{"formula": "Sr-Rh-Sn compound SrRhSn2", "sg": "Cmcm", "xc": "r²SCAN", "bulk modulus [GPa]": 70}
{"formula": "Zr3N4", "sg": "R-3m", "xc": "r²SCAN", "bulk modulus [GPa]": 214, "measured": "Zr3N4 (I-43d): bulk modulus 217 GPa (give or take 20, corrected for porosity, by picosecond laser ultrasonics, on a porous, oxygen-bearing polycrystal)"}
{"formula": "Co-Sn compound CoSn8", "sg": "P-62m", "xc": "r²SCAN", "bulk modulus [GPa]": 50}
{"formula": "LaCu4P3", "sg": "P4/mmm", "xc": "r²SCAN", "bulk modulus [GPa]": 109}
{"formula": "La3GeN", "sg": "Pm-3m", "xc": "r2SCAN+rVV10", "bulk modulus [GPa]": 79}
{"formula": "Mg-Zr-Sn compound MgZr5Sn3", "sg": "P63/mcm", "xc": "r²SCAN", "bulk modulus [GPa]": 105}
{"formula": "Y4SbAsSe2", "sg": "P2/m", "xc": "r2SCAN+rVV10", "bulk modulus [GPa]": 78}
{"formula": "Fe3Sn2Ge (iron tin germanide)", "sg": "P6/mmm", "xc": "r²SCAN", "bulk modulus [GPa]": 103}
{"formula": "NiSrGeN", "sg": "P4/nmm", "xc": "r²SCAN", "bulk modulus [GPa]": 104}
{"formula": "Co3Mn3Nb2O16", "sg": "P1", "xc": "r2SCAN+U", "bulk modulus [GPa]": 138}
{"formula": "La-Rh-Pd-In compound La2RhPd3In2", "sg": "P3m1", "xc": "r²SCAN", "bulk modulus [GPa]": 88}
{"formula": "Sc-Zr-Al compound ScZr2Al3", "sg": "Imma", "xc": "r²SCAN", "bulk modulus [GPa]": 99}
{"formula": "C5H5Ag2Cl2NS", "sg": "P21/c", "xc": "r2SCAN+rVV10", "bulk modulus [GPa]": 23}
{"formula": "Y2RhIr4B4 (yttrium rhodium iridium boride)", "sg": "Fmmm", "xc": "r²SCAN", "bulk modulus [GPa]": 221}
{"formula": "orthorhombic TiGd2O5", "xc": "r²SCAN", "bulk modulus [GPa]": 142}
{"formula": "PdAg2S (palladium silver sulfide)", "sg": "Cmcm", "xc": "r²SCAN", "bulk modulus [GPa]": 84}
{"formula": "Ca2ScNbO6 (calcium scandium niobium oxide)", "sg": "P21/c", "xc": "r²SCAN", "bulk modulus [GPa]": 166}
{"formula": "La-Y-Pd-Ga compound LaYPd2Ga2", "sg": "P-3m1", "xc": "r²SCAN", "bulk modulus [GPa]": 83}
{"formula": "FeMg3Si2O8", "sg": "P21/c", "xc": "r2SCAN+U", "bulk modulus [GPa]": 134, "measured": "Mg1.5Fe0.5SiO4 (alloy, wadsleyite, Imma): bulk modulus 173 GPa (298 K, isothermal)"}
{"formula": "La-Pd-Al compound La2PdAl3", "sg": "R-3m", "xc": "r²SCAN", "bulk modulus [GPa]": 80}
{"formula": "MoRh8", "sg": "I4/mmm", "xc": "r²SCAN", "bulk modulus [GPa]": 283}
{"formula": "Y-Sc-Mg compound YSc5Mg6", "sg": "Immm", "xc": "r²SCAN", "bulk modulus [GPa]": 50}
{"formula": "CuBa3Sb2O9", "sg": "Cmc21", "xc": "r²SCAN", "bulk modulus [GPa]": 120}
{"formula": "Ca-Ni-Pd compound Ca3NiPd8", "sg": "R-3m", "xc": "r²SCAN", "bulk modulus [GPa]": 114}
{"formula": "Fe-Pd-Pt-Au compound FePdPtAu", "sg": "P4mm", "xc": "r²SCAN", "bulk modulus [GPa]": 184}
{"formula": "Ca3Pd4In2", "sg": "C2/m", "xc": "r²SCAN", "bulk modulus [GPa]": 63}
{"formula": "Fe-Ru-Rh compound FeRuRh6", "sg": "P4/mmm", "xc": "r²SCAN", "bulk modulus [GPa]": 268}
{"formula": "LaBiS3 (lanthanum bismuth sulfide)", "sg": "P21/m", "xc": "r2SCAN+rVV10", "bulk modulus [GPa]": 65}
{"formula": "Eu2O2Br", "sg": "C2/m", "xc": "r²SCAN", "bulk modulus [GPa]": 56}
{"formula": "La-Co-Cu compound La4CoCu", "sg": "P21/m", "xc": "r²SCAN", "bulk modulus [GPa]": 33}
{"formula": "ordered In0.5Al0.5Sb", "sg": "R3m", "xc": "r2SCAN+rVV10", "bulk modulus [GPa]": 51}
{"formula": "SrLa5P6", "sg": "C2/m", "xc": "r2SCAN+rVV10", "bulk modulus [GPa]": 71}